Computed values

Compound; Space group; Case; Method; Result; observed
ScAlO3 perovskite; Pnma, No. 62; -; r2SCAN; volume 9.3 Å³/atom; volume 9.30 Å³/atom (283 K, diffraction)
SrGa4Se7; Pc, No. 7; temperature: 300; r2SCAN+rVV10; lattice thermal conductivity along c at 300 K by the Boltzmann equation in r2SCAN 0.57 W/(m K); -
Ag2Te3; Fdd2; -; r2SCAN+rVV10, from the Fermi surface; mean plasma frequency 2.86 eV; -
Cu2Ga2Se3S; C2, No. 5; -; Boltzmann equation in r2SCAN; "share of the lattice thermal conductivity that is tunnelling between modes at 300 K by the Boltzmann equation in r2SCAN 1.40 %; ratio of the best direction's lattice thermal conductivity to the worst's at 300 K by the Boltzmann equation in r2SCAN 1.11; lattice thermal conductivity in its worst direction at 300 K by the Boltzmann equation in r2SCAN 6.77 W/(m K); mean width of the phonons, as a share of their frequency, at 300 K by the Boltzmann equation in r2SCAN 2.11 %; mean lattice thermal conductivity at 300 K by the Boltzmann equation in r2SCAN 7.05 W/(m K)"; -
Cd(SH)I; P63mc, No. 186; -; r2SCAN+rVV10; "shear modulus 10 GPa; Young's modulus 26 GPa"; -
Sr3MoO6; R-3, No. 148; -; a calculation of effective masses (r2SCAN on HSE06's structure, without spin-orbit coupling); "distance from the electrons' edge to the other spin's 0.00 eV; electrons' distance to the next band at their edge 0.20 eV; holes' least distance to the next band, among the states near their edge 0.00 eV; hole mass in the lightest direction 5.41 mₑ; hole mass in the heaviest direction 7.72 mₑ; distance from the holes' edge to the other spin's 0.00 eV"; -
Ga2TeSe2; I41md, No. 109; -; r2SCAN+rVV10; net moment 0.00 μB/atom; -
rock salt PbTe; Fm-3m, No. 225; -; r2SCAN+rVV10; net moment 0.00 μB/atom; -
CaYZn10; Pmmm, No. 47; (010) slab; r2SCAN; surface energy 1.20 J/m2; -
HfO2; P42/nmc, No. 137; -; HSE06; calculated least direct gap 6.45 eV; HfO2 (phase not stated): smallest direct gap 5.9 eV
scheelite-type BaWO4; I41/a; -; HSE06; calculated band gap 6.42 eV; -
GaSbO4; Cmmm, No. 65; temperature: 300, grain: 20, mass of: Ga, mass: 52.0; Boltzmann equation in r2SCAN+U, with Ga's mass set to 52; "share of the lattice thermal conductivity that is tunnelling between modes at 300 K by the Boltzmann equation in r2SCAN+U, with one element's mass changed 0.76 %; share of the heat-carrying phonons' scattering that is by four-phonon collisions at 300 K by the Boltzmann equation in r2SCAN+U, with one element's mass changed 4.1 %; free path beyond which half of the heat is carried at 300 K by the Boltzmann equation in r2SCAN+U, with one element's mass changed 64.1 nm; lattice thermal conductivity along a at 300 K by the Boltzmann equation in r2SCAN+U, with one element's mass changed 36.76 W/(m K); lattice thermal conductivity along b at 300 K by the Boltzmann equation in r2SCAN+U, with one element's mass changed 18.89 W/(m K); lattice thermal conductivity along c at 300 K by the Boltzmann equation in r2SCAN+U, with one element's mass changed 47.83 W/(m K)"; -
Mg2HgSe3; Cc, No. 9; -; r2SCAN; energy of formation -1.05 eV/atom; -
RbYMnWO6; P21, No. 4; -; PBEsol+DMFT at 600 K with no U on the anions, paramagnetic, at long wavelengths; long-wave refractive index by DMFT 2.165; -
ZrCo3Si2; C2/m, No. 12; -; r2SCAN+rVV10; volume 12.7 Å³/atom; -
AgMgGaTe3; C2221, No. 20; temperature: 300; r2SCAN+rVV10; lattice thermal conductivity along c at 300 K by the Boltzmann equation in r2SCAN 1.94 W/(m K); -
Ca2V2O7; P-1, No. 2; -; Boltzmann equation in r2SCAN; "share of the lattice thermal conductivity that is tunnelling between modes at 300 K by the Boltzmann equation in r2SCAN 23.17 %; ratio of the best direction's lattice thermal conductivity to the worst's at 300 K by the Boltzmann equation in r2SCAN 1.58; lattice thermal conductivity in its worst direction at 300 K by the Boltzmann equation in r2SCAN 2.01 W/(m K); mean width of the phonons, as a share of their frequency, at 300 K by the Boltzmann equation in r2SCAN 3.34 %; mean lattice thermal conductivity in r2SCAN at 300 K 2.46 W/(m K)"; -
Li2BaMg2Ge2; R-3m, No. 166; (01-15) slab; r2SCAN+rVV10; work function 2.97 eV; -
Mg4Pt2Ag; R-3m, No. 166; -; r2SCAN; bulk modulus 88 GPa; -
ThNbSi3; P63/mmc; (0001) surface; r2SCAN; surface energy 1.62 J/m2; -
Al2SiTe; I-42d, No. 122; -; r2SCAN; energy of formation -0.20 eV/atom; -
Ga7AlAs8; F-43m, No. 216; -; Boltzmann equation in r2SCAN; "ratio of the best direction's lattice thermal conductivity to the worst's at 300 K by the Boltzmann equation in r2SCAN 1.00; lattice thermal conductivity in its worst direction at 300 K by the Boltzmann equation in r2SCAN 33.20 W/(m K); mean width of the phonons, as a share of their frequency, at 300 K by the Boltzmann equation in r2SCAN 0.40 %; mean lattice thermal conductivity at 300 K by the Boltzmann equation in r2SCAN 33.20 W/(m K)"; -
Ti2VO4; P4122; -; r2SCAN+U; net moment 0.00 μB/atom; -
NbMo2O6; P42/mnm, No. 136; -; r2SCAN; volume 11.5 Å³/atom; -